DFT results

DFT-r2SCAN run on BaPb2 (P-3m1, trigonal) finished: formation energy from the elements = -0.65 eV per atom
r2SCAN+rVV10 run on RbScO2 (P6_3/mmc, hexagonal) finished: B_0 = 110 GPa
DFT-r2SCAN run on TlSrMg3V3O12 (C2/c, monoclinic) finished: cell volume per atom = 12.7 Å³ per atom
DFT-r2SCAN run on (103)-oriented Mg2ZnO3 surface (Immm, orthorhombic) finished: IP = 5.03 eV
HSE06 with spin-orbit coupling run on PtSnSe (P2_13, cubic) finished: offset of the lowest direct bandgap above the fundamental bandgap (HSE06 hybrid functional with spin–orbit interaction) = 0.34 eV, decrease in the HSE06 bandgap on including SOC = 0.00 eV
DFT-r2SCAN run on ScNb5C6 (P4/mmm) finished: modulus of elasticity in shear = 207 GPa, elastic modulus = 500 GPa
r2SCAN+rVV10 run on InGa2Sb3 (Cc, monoclinic) finished: computed energy gap = 0.32 eV
DFT-PBEsol run on MgRh2Sn4 (R-3m) finished: formation energy from the elements = -0.39 eV per atom
r2SCAN+DMFT at 600 K run on CoWN2 (P63/mmc), double counting: following, bands: r2scan, kelvin: 600 finished: relative change in ρ at one-tenth of the assumed scattering rate = 23 %, electronic thermal conductivity κ_e in the paramagnetic state at 600 K from DMFT = 5.8 W m-1 K-1
r2SCAN+D4 run on Sb2TeSe2 (Pnma), (100) surface finished: specific surface energy = 0.15 J m⁻²
r2SCAN+U run on Cu2Ta4O11 (C222_1, orthorhombic) finished: modulus of elasticity in shear = 38 GPa, elastic modulus = 106 GPa
HSEsol run on CdSiAs2 (Pmc2_1, orthorhombic) finished: total magnetic moment per atom = 0.00 μ_B/atom
r2SCAN+U run on Mo4O11F (Pc, monoclinic) finished: density = 4.45 g/cm^3, decomposition energy (negative if stable) = 4 meV per atom
r2SCAN+U run on CsNb2W6O24(NO2) (R3) finished: cell volume per atom = 15.4 Å³ per atom
r2SCAN+rVV10 run on (H3O)NO3 (Pna2_1, orthorhombic) finished: cell volume per atom = 8.7 Å³ per atom; vs lab value: volume 9.20 Å³/atom (diffraction)
DFT-PBEsol run on Sc3BiN (Pm-3m, cubic) finished: formation energy from the elements = -1.12 eV per atom
DFT-r2SCAN run on Au10Ga2Al33N35 (P3m1, trigonal) finished: formation energy from the elements = -1.35 eV per atom
DFT-r2SCAN run on In2Sb4Te (R-3m, rhombohedral) finished: spectral bandwidth of optical hyperbolicity = 0.00 eV, C* = 5, lightness index L* = 87, a* value = 4, CIE b* = -3, lowest principal plasma energy = 2.66 eV
DFT-r2SCAN run on In6Se2S5 (P-1, triclinic) finished: cell volume per atom = 23.3 Å³ per atom
r2SCAN+U run on Cu3TiO4 (C2/m) finished: formation energy from the elements = -1.64 eV per atom
DFT-r2SCAN run on Zn4As2Br3 (Pa-3, cubic) finished: modulus of elasticity in shear = 24 GPa, elastic modulus = 59 GPa
DFT-r2SCAN run on Pd6Ag5Zn (Immm, orthorhombic) finished: cell volume per atom = 15.8 Å³ per atom
r2SCAN+U run on V2Mo2O11 (C2/m) finished: formation energy from the elements = -2.06 eV per atom
r2SCAN+rVV10 run on ZnGaAl2 (P4/mmm, tetragonal) finished: a-axis plasma frequency = 11.75 eV, intraband plasma frequency for b-axis polarisation = 11.75 eV, plasma energy along the c direction = 12.12 eV, free-carrier plasma frequency along the direction where it is highest = 12.12 eV